Nb₄W₂Si₃Ge [Immm]
functional: DFT-PBEsol
theoretical electronic band gap: 0.0 eV

Al₈P₄As₃Sb [P3m1]
functional: DFT-r2SCAN
theoretical electronic band gap: 0.6 eV

LiIr₂AgO₆ [R3], +2% [112̄0] uniaxial strain
functional: MACE-MPA-0 (machine-learned potential)
atomic volume: 11 A^3/atom

Li₄NpO₅ [I4/m]
functional: PBEsol+SOC
maximum local spin moment: 0.957 Bohr magnetons
magnitude of the largest atomic orbital magnetic moment: 0.629 Bohr magnetons

NpRu₂Ge₂ [I4/mmm]
functional: HISS
magnetization M: 0.8 μB per atom

ZnSnSb₂ [I4̄2d], +2.4% [110] uniaxial strain
functional: DFT-HSE06
theoretical electronic band gap: 0.4 eV
experiment: unstrained ZnSnSb2 (I-42d): band gap = 0.4 eV

CrRu₂Rh₆ [C2/m]
functional: DFT-PBEsol
remark: without LO-TO splitting
highest phonon wavenumber at q = 0 (without LO–TO splitting): 267 cm^-1

InGaCdO₄ [R3m]
functional: DFT-PBEsol
remark: doubtful
harmonic mean of the directional hole effective masses: 0.909 m₀

Sc₆AlSn [P4/mmm], strained +1.5% in shear between [001] and [100]
functional: MACE-MPA-0 (machine-learned potential)
energy difference ΔE with respect to the unstrained lattice: 0.810 meV per atom
tangential stress: 0.767 GPa

GeAs₄STe₆ [P3̄m1]
functional: r2SCAN+rVV10
atomic volume: 27 A^3/atom

Fe₅CoGa₂ [Pbam]
functional: DFT-PBEsol
magnetization M: 1.6 μB per atom

Na₂CoS₂ [Ibam]
functional: DFT (LDA)
remark: doubtful: it includes the strain energy of another functional's geometry
enthalpy of formation: -0.8 eV atom⁻¹

Sn4Ge4SeSTe6 [Pm], +1% biaxial strain in the (001) plane
functional: PET-OMAD-S (machine-learned potential)
atomic volume: 27 A^3/atom

Fe₅Co₂Ni [R3m]
functional: MEAM (force field)
atomic volume: 11 A^3/atom

MgCdHg₄S₂Se₄ [P1]
functional: MACE-MPA-0 (machine-learned potential)
atomic volume: 29 A^3/atom

alpha-MoB₂ [P6/mmm], -3% biaxial strain parallel to (112̄0)
functional: DFT-HSE06
theoretical electronic band gap: 0.0 eV
experiment: unstrained MoB2 (hexagonal, P6/mmm): band gap = 0 eV (metallic, no gap)

NaCl-type CdS, (110) biaxial strain, ε_∥ = -4.5%, ε_⊥ = 0
functional: SevenNet-l3i5+D3(BJ) (machine-learned potential)
energy difference ΔE with respect to the unstrained lattice: 50.22 meV per atom
mean in-plane normal stress in the tension-positive convention: -10.01 GPa

BaV3O8 [C2/m], on the lattice of CaV3O8
functional: DFT-r2SCAN
average nearest-neighbor distance: 1.776 Å
average distance from the Ba site to its 6 nearest neighbors: 2.573 Å

V₅Si [Cmmm]
functional: PET-MAD-S 1.6 (machine-learned potential)
enthalpy of formation: -0.3 eV atom⁻¹

Sc₈TeO₃ [I4mm]
functional: DFT-r2SCAN
atomic volume: 19 A^3/atom

MnPtGe [P6₃/mmc]
functional: DFT-HSE06
electronic DOS in a window of about ±0.2 eV centered on the Fermi energy: 0.268 states/eV per atom
degree of spin polarisation around E_F: 2.59 %
maximum local spin moment: 4.249 Bohr magnetons

Mn₄GeTe₅ [R3̄m]
functional: DFT-PBEsol
remark: not the ground state
lowest zone-centre optic mode frequency (negative when imaginary): 46.52 cm^-1

Ba₂SrY₃Ag₃Sn₃ [Imm2], +1% biaxial strain parallel to (100)
functional: DFT-HSE06
theoretical electronic band gap: 0.0 eV

NaRhF₆ [R3̄]
functional: AM05
theoretical electronic band gap: 0.0 eV

InGa₆N₅As₂ [R3m]
functional: DFT-r2SCAN
electronic DOS in a window of about ±0.4 eV centered on the Fermi energy: 0.100 states/eV per atom

Mo₃Zn [Pm3̄n]
functional: r2SCAN+rVV10
enthalpy of formation: 0.0 eV atom⁻¹

ZrNbF6 [Fm-3m], on the lattice of TiNbF6
functional: MS0
remark: doubtful: a missing or small moment may come from starting with too little spin, or none
electronic DOS in a window of about ±0.2 eV centered on the Fermi energy: 0.965 states/eV per atom

Sn2Si3 [Imma]
functional: TM
remark: doubtful: it includes the strain energy of another functional's geometry
enthalpy of formation: 0.2 eV atom⁻¹

Sc4ZrFe5 [P4/mmm], at 6 GPa
functional: DFT-r2SCAN
magnetization M: 0.4 μB per atom

PdCu₂Zn₂ [R3̄m]
functional: RPA@r2SCAN
enthalpy of formation: -0.3 eV atom⁻¹

montroydite (HgO) [Pnma], -2.4% uniaxial strain along [010]
functional: LDA (VWN)
theoretical electronic band gap: 1.0 eV
experiment: unstrained HgO (montroydite, Pnma): band gap = 1.9 eV

PtRhNi [P3m1]
functional: N12
electronic DOS in a window of about ±0.2 eV centered on the Fermi energy: 1.665 states/eV per atom
degree of spin polarisation around E_F: -21.75 %
maximum local spin moment: 0.767 Bohr magnetons